DFT results

* Co4Pt6Ni2Cu3Au (space group P1): MACE-MPA-0 (machine-learned potential) polycrystalline shear modulus in the Voigt-Reuss-Hill approximation 71.62 GPa, E_Hill 192.1 GPa, ω_max(Γ) of the simulation cell 241.8 cm-1, mixing enthalpy with respect to C2/m Co₂Pt₃NiCu₂ and C2/m Co₂Pt₃NiAu₂ 0.204 meV per atom, νH 0.341, longitudinal acoustic velocity (polycrystalline average) 4.513 km s⁻¹
* (100)-oriented LaAg₂Sn₂ surface (space group I4/mmm), 6.8 Å film: r²SCAN mean nearest-neighbour distance 2.868 angstrom, film thickness t from the outermost nuclear positions 5.148 angstrom, separation of the closest pair of atoms 2.715 angstrom
* Ga₅As₃Se₃ (space group Pmm2): LDA (remark: doubtful: it includes the strain energy of another functional's geometry) formation enthalpy -0.40 eV atom⁻¹
* ordered In₀.₇₅Ga₀.₂₅P (space group Pm): DD-r2SCANH calculated largest energy gap near the Fermi level 1.577 eV, calculated E_LUMO − E_HOMO 1.577 eV [experimental value: In0.75Ga0.25P (P63mc): band gap = 1.6 eV (nanostructure, 10 K, photoluminescence assigned to band-to-band emission)]
* Sc3Rh2In3 (space group P-62m), Ag substituting for Rh, 1 in 6: HISS N(E) within ~0.4 eV of EF 0.428 states/eV per atom
* W₂Co₃ (space group Fdd2): r²SCAN mean atomic volume 12.3 Å³ per atom
* (100)-oriented Sc₂V₃O₈ surface (space group C2/m), 5.0 Å film: HSE06 ionization potential (IP) 1.83 eV
* Al₂SnTe (space group I4̄2d), neutral aluminum on the tellurium site, 32-atom cell: PBEsol+D3(BJ) (remark: doubtful: the moment doesn't fit the electron count, so bands are partly filled on this k-mesh) total magnetization of the cell 0.626 Bohr magnetons, largest single-site spin moment (m_max) 0.126 Bohr magnetons
* TiFeCoGa (space group F-43m): r²SCAN mean atomic volume 11.9 Å³ per atom
* Ca2Hf3O8 (space group C2/m), (110) surface, 10.9 Å film: LDA ionization potential (IP) 6.09 eV
* Ti₅Fe₄Rh (space group P4/mmm): SevenNet-0 (machine-learned potential) bulk modulus K 180 GPa
* (100)-oriented Fe₁₀Si surface (space group C2/m), 14.9 Å film: r²SCAN vacuum work function 3.92 eV